DFT results

When breithauptite (NiSb) in P63/mmc, #194 is calculated with PBEsol+SOC, the calculated band gap is 0.00 eV.
When AlSc6GaN8 in Pmm2, #25 is calculated with DFT-PBE, the volume is 11.0 Å³ per atom.
When Ni4LiNa3F12 in Pm, #6 is calculated with PBE+U, the formation energy is -2.63 eV per atom.
When Nb2TiN3 in P-3m1, #164 (constrained to the HfNb2N3 lattice) is calculated with LAK, the density of states within about 0.2 eV of the Fermi level is 0.481 states/eV per atom.
When ScSb in Fm-3m, #225 (constrained to the ScAs lattice) is calculated with DFT-PBE, the density of states within about 0.2 eV of the Fermi level is 0.179 states/eV per atom and the mean Fermi velocity is 7.926 10⁵ m/s.
We ran DFT-PBEsol on AgLiCO3 in P1, #1 (ordered P1 structure with 67% unlike-atom pairs) and found that its energy relative to the P21 order with 67% unlike pairs is 6.136 meV/atom.
When ZnGaInO4 in R3m, #160 (-1.2% isotropic strain within the (0001) plane) is calculated with DFT-PBEsol, the energy relative to the unstrained cell is 3.095 meV/atom and the mean in-plane stress, positive in tension is -3.469 GPa.
We ran PET-OMAD-S (machine-learned potential) on cubic BaZrO3 in Pm-3m and found that its volume is 14.6 Å³ per atom. Measurements on it find a volume of 14.73 Å³/atom (diffraction).